Calculated properties

[DFT (PBEsol)] ordered AgCl0.75Br0.25 [I-42m], +1.5% uniaxial strain along [001], other dimensions held (remark: without LO-TO splitting): highest zone-center phonon = 197 cm⁻¹
[DFT (PBEsol)] Ca1 O6 Pt1 Sr1 Ti1 [I-4]: volume = 11.6 Å³ per atom
[DFT (PBEsol)] Nb1 Sb1 Ti1 [P4/nmm]: density of states within about 0.2 eV of the Fermi level = 0.815 states/eV per atom, elastic constant C11 = 147.6 GPa, elastic constant C12 = 164.5 GPa, elastic constant C13 = 123.7 GPa, elastic constant C33 = 226.8 GPa, elastic constant C44 = 24.26 GPa
[r2SCAN+D4] Ca3BAsO3 [P63/mmc]: static dielectric constant = 12.6
[PET-MAD-S 1.6 (machine-learned potential)] Fr2PIBr4 [I4mm]: volume = 40.7 Å³ per atom
[HSE06+D3(BJ)] ordered BiPTe2I0.5Br1.5 [Cm]: calculated band gap = 0.85 eV
[WC] Au1 H5 Rb2 [I4mm], +2.4% biaxial strain in the (001) plane (remark: without LO-TO splitting): highest zone-center phonon = 2040 cm⁻¹
[MACE-MPA-0 (machine-learned potential)] HfTa2CN2 [I4mm]: lowest optical phonon at the zone centre (negative if imaginary) = 90.89 cm⁻¹
[PET-OMAD-S (machine-learned potential)] hexagonal Na3P [P6_3/mmc]: elastic constant C44 = 11.10 GPa, Poisson's ratio (Hill average) = 0.252, longitudinal speed of sound in a polycrystal = 4.960 km/s, transverse speed of sound in a polycrystal = 2.857 km/s, elastic Debye temperature = 331.3 K
[r2SCAN-L] Al4 N1 P3 [R3m]: electron effective mass = 0.23 electron masses
[MACE-MPA-0 (machine-learned potential)] Mg2Hg3OTe4 [R3m] (remark: without LO-TO splitting): highest zone-center phonon = 417 cm⁻¹
[r2SCAN+rVV10] B1 TiC, +0.75% uniaxial strain along [001]: volume = 10.1 Å³ per atom; vs measured: unstrained TiC (Fm-3m): volume = 10.13 Å³/atom (diffraction)
[r2SCAN-L] Cu2HfP2 [P-3m1], at 4 GPa: density of states within about 0.2 eV of the Fermi level = 0.107 states/eV per atom
[r2SCAN0] ordered PbSnSeTe0.5S0.5 [Cm], +1.6% uniaxial strain along [010]: calculated band gap = 1.34 eV
[r2SCAN meta-GGA] ordered Ba2.5Ca0.5GaO [I4/mmm]: density = 4.922 g/cm³, mean distance to the nearest neighbour = 2.812 Å, lattice constant a = 7.790 Å, lattice constant c = 9.986 Å, mean distance from Ca to its 2 nearest neighbours = 2.327 Å, mean distance from Ba to its 2 nearest neighbours = 2.741 Å
[r2SCAN meta-GGA] Sn3Pb2Si3 [Amm2]: density of states within about 0.4 eV of the Fermi level = 0.144 states/eV per atom, highest zone-centre vibration of the computed cell = 383.5 cm⁻¹
[DFT (PBEsol)] CdAlPSe [R3m]: volume = 23.7 Å³ per atom
[rVV10] K1 Li1 P1 Rb1 [P6_3mc] (remark: doubtful: it relaxed to a cell whose proportions differ from the given one's by over 8%): formation energy = -0.37 eV per atom
[SCAN] Sc6SiGeC2 [Fm-3m], +0.8% biaxial strain in the (001) plane: density of states within about 0.2 eV of the Fermi level = 0.460 states/eV per atom
[WC] Co3 Cr1 [Pm-3m], on the lattice of CrPd3: density of states within about 0.4 eV of the Fermi level = 1.934 states/eV per atom, spin polarisation near the Fermi level = -41.20 %, largest spin moment on one atom = 3.151 μB
[DFT (PBEsol)] C1 La2 Rh1 Zn1 [P4/mmm]: density of states within about 0.2 eV of the Fermi level = 0.663 states/eV per atom, shear modulus (Hill average) = 37.58 GPa, Young's modulus (Hill average) = 99.50 GPa, elastic constant C11 = 161.3 GPa, elastic constant C12 = 37.31 GPa, elastic constant C13 = 45.32 GPa
[EAM (force field)] Ag1 Mg1 Zr4 [P4/mmm]: bulk modulus = 95 GPa
[SCAN] CuAu-ordered GaAs0.5Sb0.5 [P-4m2]: volume = 25.7 Å³ per atom
[PET-OMat-S (machine-learned potential)] Ag1 Au1 Ga4 In2 La2 [C2], +1.6% biaxial strain in the (001) plane: energy relative to the unstrained cell = 4.388 meV/atom, mean in-plane stress, positive in tension = 1.911 GPa